Calculated properties

Q: What does r2SCAN+rVV10 give for Ba3Br8Ca [P-43m]?
A: The heat of formation is -2.4 eV atom⁻¹.

Task: estimate the r²SCAN result for Bi4Cd3Cs2Pb [P-4m2].
Answer: mean atomic volume 37 Å³/atom

Q: What does r2SCAN+rVV10 give for Be2Cl6Mg [C2/c]?
A: The mean atomic volume is 20 Å³/atom.

Q: What does r²SCAN give for B2 BeCu?
A: The magnetic moment is 0.0 μB per atom.

Q: What does r²SCAN give for Cs2Cu2S4Sn [Ibam]?
A: The mean atomic volume is 26 Å³/atom.

Q: What does r²SCAN give for KAsTe2 [R-3m]?
A: The electronic contribution to the dielectric constant is 14.08.

Q: What does GGA-PBEsol give for TbTl [Pm-3m]?
A: The fully quasi-harmonic average linear thermal expansivity at 300 K using the PBEsol functional is 17.7 ×10⁻⁶ K⁻¹, the fraction of the positive thermal expansion canceled by negative-Grüneisen modes at 300 K (PBEsol) is 0.0 % and the (∂T/∂P)_S at 300 K from PBEsol is 8.9 K/GPa.

Task: estimate the harmonic phonons (r2SCAN+U, with PBEsol+U's Born charges) result for CrF4Li [Cmmm].
Answer: r2SCAN+U frequency of the lowest zone-center optical mode (imaginary reported as negative) 70 1/cm, highest zone-centre mode frequency from r²SCAN+U, neglecting LO–TO splitting 568 1/cm, minimum phonon frequency over cell-doubling q-points calculated with r2SCAN+U (negative values indicate imaginary modes) 77 1/cm, frequency of the most unstable phonon mode from r²SCAN+U (negative, or 0 if all modes are stable) 0 1/cm, maximum phonon frequency (r2SCAN+U) 698 1/cm and ⟨ω_ph⟩ (r2SCAN+U) 330 1/cm

Q: What does PBEsol, from the optical spectrum give for HgInMg [P4mm] (wavelength: 250, thickness: 10)?
A: The Drude plasma frequency is 7.81 eV.

Task: estimate the r²SCAN result for Li3P [P6/mmm].
Answer: mean atomic volume 20 Å³/atom
In the lab, Li3P (P63/mmc) shows a volume of 14.63 Å³/atom (167 K, diffraction).

Q: What does r²SCAN give for Ti2Tc [I4/mmm]?
A: The ρ(300 K) for 8 nm × 8 nm wire from r2SCAN is 53.7 μΩ·cm.

Q: What does r²SCAN give for AuNaPb [F-43m]?
A: The magnetic moment is 0.0 μB per atom.

Task: estimate the r2SCAN+rVV10 result for Cl2InK [Cmcm].
Answer: crystallographic density D_x 3.18 g/cm3, decomposition energy ΔE_d (compound minus competing phases) 62 meV/atom and energy of cohesion 3.17 eV atom⁻¹

Q: What does r²SCAN give for HgWO4 [I41/a]?
A: The minimum direct band gap in r2SCAN (starting point of the model) is 2.57 eV.

Q: What does r2SCAN+rVV10 give for BeC2N2Se2 [Fdd2] (remark: without LO-TO splitting)?
A: The highest Γ-point phonon frequency is 2210 1/cm.

Task: estimate the r2SCAN, averaged at 300 K result for Pb2GaTaO6 [R3].
Answer: average effective mass of holes 0.66 m0

Q: What does r²SCAN give for SrTlSn [P63mc]?
A: The intrinsic resistivity at 300 K is 66 μΩ·cm.

Q: What does r2SCAN, of the electrons alone, at long wavelengths give for AlC2Ca2Cu [Ibam]?
A: The birefringence is 0.629 and the refractive index is 3.560.

Task: estimate the anisotropic Eliashberg theory in r2SCAN result for Cu4Se3Tl [P4/mmm].
Answer: T_c (anisotropic Eliashberg, r2SCAN) 0.0 K

Task: estimate the GGA-PBE result for Zr4PdZn [Cmmm] (wavelength: 633, thickness: 10).
Answer: C* 5, fraction of incident solar radiation absorbed by a flat surface 38 %, daylight transmittance at a film thickness of 10 nm 17 %, photon-energy span of the hyperbolic band 0.00 eV, reflectivity difference ΔR between polarisations at λ = 633 nm 5 points and average C_abs/V of a small sphere in water (λ = 400–700 nm) 14.7 μm² per μm³

Q: What does r2SCAN+rVV10 give for KMnP [P4/nmm] (remark: or more)?
A: The effective hole mass m_h* along the direction of largest mass is 50 m0.

Q: What does r2SCAN+rVV10 give for KLi5Se3 [Amm2]?
A: The magnetic moment is 0.0 μB per atom.

Q: What does r²SCAN give for Li2MgIn [Fm-3m]?
A: The magnetic moment is 0.0 μB per atom.

Task: estimate the r2SCAN+rVV10 result for I2NaSbSr [P4/nmm].
Answer: crystallographic density D_x 4.83 g/cm3, decomposition energy ΔE_d (compound minus competing phases) 15 meV/atom, energy of cohesion 3.17 eV atom⁻¹ and DOS(E_F) 0.09 per eV per atom

Q: What does r²SCAN give for Li15Cu8Sn6 [R-3m]?
A: The heat of formation is -0.3 eV atom⁻¹.

Q: What does r2SCAN+rVV10 give for AcNaSSb2 [P4/nmm]?
A: The mean atomic volume is 27 Å³/atom.

Q: What does r2SCAN+rVV10 give for C2MgO5Ta [C2/m]?
A: The heat of formation is -2.1 eV atom⁻¹.

Q: What does r²SCAN give for Au3Ca5 [I4/mcm]?
A: The photon-energy span of the hyperbolic band is 0.00 eV, the C* is 3, the lightness index L* is 88, the a* (redness/greenness) is -2, the colour coordinate b* is 2 and the smallest principal value of ħω_p is 2.90 eV.

Task: estimate the HSE06 result for beta-InSe.
Answer: theoretical band gap 1.2 eV
Experiment gives InSe (P63/mmc) a band gap of 1.34 eV (12 K, photoluminescence).

Task: estimate the HSE06 result for hexagonal O2SY2.
Answer: theoretical lowest direct bandgap 4.41 eV

Q: What does G0W0 from r2SCAN (with r2SCAN's spin-orbit coupling added) give for GaInS2 [P63mc]?
A: The theoretical lowest direct G₀W₀ quasiparticle gap including SOC is 2.41 eV and the theoretical minimum direct gap minus fundamental gap from G0W0 with spin-orbit coupling is 0.00 eV.

Q: What does r2SCAN+rVV10 give for Br3Cl2Li3O4 [P2]?
A: The magnetic moment is 0.0 μB per atom.